DFT results

Experimentally, VO2 (P42/mnm) has a volume of 9.77 Å³/atom (diffraction). DFT (r2SCAN) gives rutile VO2 (space group No. 136) a V/N of 9.7 Å3/atom.

DFT (r2SCAN) predicts that Ru3VNbGe2 (space group No. 160) (1 + 1 superlattice) has a V/N of 15.1 Å3/atom.